Calculated properties

SevenNet-0 (machine-learned potential) run on As2TaNbO8 (Pm) (remark: without LO-TO splitting) finished: ω_max(Γ) = 728 cm^-1
PBE+D3(BJ) run on Hf3Ta2Se8Te2 (P3m1), at 1.5 GPa finished: calculated band gap = 0.00 eV
DFT-PBEsol run on rhombohedral NaVSe2 (R-3m, no. 166) finished: total density of states (TDOS) at E_F = 1.559 states/eV per atom, mean Fermi velocity ⟨v_F⟩ = 1.014 10⁵ m/s, spin polarisation of the electronic states near the Fermi level = 100 %, largest on-site spin moment = 1.815 Bohr magnetons
HSE06@PBE run on monoclinic InGa2AlO6 (Cm, no. 8), +2% uniaxial strain along [010] finished: calculated minimum direct energy gap = 3.982 eV
BLYP run on tetragonal MoSiAs (P4/nmm, no. 129) finished: average DOS within approximately ±0.2 eV of the Fermi level = 0.643 states/eV per atom
PBE+D3(BJ) run on monoclinic ScSbTe3 (Cm, no. 8), at 1 GPa finished: V/N = 27.6 Å3/atom
DFT (r2SCAN) run on t-lanthanum vanadate finished: V/N = 15.2 Å3/atom; vs experimental value: LaVO4 (P21/c): volume = 13.90 Å³/atom (293 K, diffraction)
DFT (LDA) run on rhombohedral Zn2SeTe (R3m, no. 160) finished: calculated minimum direct energy gap = 0.539 eV; vs experimental value: ZnSe0.5Te0.5 (alloy, F-43m): band gap = 2.3 eV
revTPSS run on tetragonal CaSrSn2O6 (P4/mmm, no. 123) (remark: doubtful: it includes the strain energy of another functional's geometry) finished: formation energy from the elements = -2.27 eV/atom
DFT (r2SCAN) run on cubic perovskite PbSnO3 (Pm-3m), at 5 GPa finished: calculated minimum direct energy gap = 3.512 eV; vs experimental value: PbSnO3 (Fd-3m) at ambient pressure: band gap = 2.8 eV (powder, UV-vis diffuse reflectance)
GW (G0W0 from PBE) run on cubic lithium sulfide (Li2S) (Fm-3m, no. 225), at 4 GPa finished: calculated minimum direct energy gap = 6.397 eV
MACE-MPA-0 (machine-learned potential) run on ilmenite-type lithium niobate (remark: without LO-TO splitting) finished: ω_max(Γ) = 721 cm^-1; vs experimental value: highest zone-centre phonon = 738 cm⁻¹ (powder, Raman scattering)
optB88-vdW run on BaNbMnAs2 (I-4m2) finished: calculated band gap = 0.00 eV
DFT (LDA) run on B2 MnPt (Pm-3m) finished: ρ_calc = 15.15 g/cc, ⟨d_NN⟩ = 2.611 angstrom, lattice constant a = 3.015 angstrom, avg. NN distance at the Pt site (8 neighbors) = 2.611 angstrom
DFT-PBE run on CsCl-type ZrPd finished: ρ_calc = 8.720 g/cc, ⟨d_NN⟩ = 2.902 angstrom, lattice constant a = 3.351 angstrom, avg. NN distance at the Pd site (8 neighbors) = 2.902 angstrom
rev-vdW-DF2 run on monoclinic TiSnS2Se2 (Pm, no. 6) finished: average DOS within approximately ±0.2 eV of the Fermi level = 0.238 states/eV per atom